Calculated properties

- galena (PbS) (Fm$\bar{3}$m): GW (G0W0 from PBE) computed smallest direct gap 0.597 eV [observed: smallest direct gap 0.41 eV (rocksalt, 300 K)]
- Al2 Bi1 La3 O9 (P4/mmm): RPBE (remark: doubtful: it includes the strain energy of another functional's geometry) energy of formation -2.42 eV per atom
- Cr$_2$In (I4/mmm): r²SCAN lowest optical phonon at the zone centre (negative if imaginary) 163.5 cm⁻¹
- CuSnZn2O4 (C2/m), +1.5% biaxial strain in the (001) plane: PBE density of states within about 0.2 eV of the Fermi level 0.209 states/eV per atom, energy relative to the unstrained cell 2.129 meV/atom, mean in-plane stress, positive in tension 1.865 GPa
- ordered SrZr$_{0.5}$Ti$_{0.5}$O$_3$ (P4/mmm), at 5 GPa: PBE lowest optical phonon at the zone centre (negative if imaginary) -232.7 cm⁻¹
- TaAs (P63mc): PBE volume 18.8 Å³ per atom
- CrFeB$_8$ (C2/m): PBE energy of formation -0.23 eV per atom
- V3CrSi3 (C2/m): PBE energy of formation -0.32 eV per atom
- SnSi3O8 (Pmm2), +1% uniaxial strain along [001]: PBE hole mass (harmonic mean over directions) 1.415 m_e, energy relative to the unstrained cell 1.260 meV/atom, uniaxial stress, positive in tension 4.533 GPa
- BaFe$_2$Ga$_2$O$_7$ (C2/c): PBE+U largest spin moment on one atom 4.190 μB
- Fe$_2$Al$_3$Si (Fd$\bar{3}$m): PBE volume 12.9 Å³ per atom
- B2 NiAl (Pm$\bar{3}$m), +1% biaxial strain in the (001) plane, other dimensions held: MACE-MPA-0 (machine-learned potential) energy relative to the unstrained cell 2.636 meV/atom, mean in-plane stress, positive in tension 3.422 GPa
- Pt$_3$PdSi$_4$ (Pm): r²SCAN (remark: doubtful: it includes the strain energy of another functional's geometry) energy of formation -0.65 eV per atom
- ordered MnS$_{0.5}$Se$_{0.5}$ (C2/m), +0.8% uniaxial strain along [001]: LDA largest spin moment on one atom 3.864 μB, hole mass (harmonic mean over directions) 0.216 m_e
- ordered Ga$_{0.5}$Al$_{0.5}$N (P3m1), -1.6% biaxial strain in the (0001) plane: PBE volume 10.9 Å³ per atom
- ordered W$_{0.5}$Mo$_{0.5}$S$_{0.75}$Se$_{1.25}$ (P3m1), +1.5% biaxial strain in the (0001) plane, other dimensions held: optB88-vdW computed smallest direct gap 0.999 eV
- Mo$_3$TaS$_8$ (P$\bar{6}$m2): PBE+D3(BJ) volume 17.6 Å³ per atom
- Hf$_3$SnS$_8$ (P$\bar{4}$m2): SevenNet-l3i5 (machine-learned potential) energy of formation -1.04 eV per atom
- PtNiSi$_2$ (Pmc2$_1$), -1.2% uniaxial strain along [010]: PET-OMAD-S (machine-learned potential) volume 13.3 Å³ per atom
- SnCd$_2$F$_6$ (Cmmm): PET-MAD-S 1.6 (machine-learned potential) volume 14.0 Å³ per atom
- CoNiSi4 (P4/mmm), -1% biaxial strain in the (001) plane: PBEsol (remark: without LO-TO splitting) top optical phonon 422 cm⁻¹
- HfZrVN$_3$ (P3m1): r2SCAN+D3(BJ)-ATM (remark: doubtful) volume 10.7 Å³ per atom
- ordered Ge$_{0.75}$Si$_{0.25}$ (P3m1): GFN1-xTB (tight binding) volume 23.7 Å³ per atom
- rutile GeO$_2$ (P4$_2$/mnm): PBE volume 9.9 Å³ per atom [observed: volume 9.23 Å³/atom (diffraction)]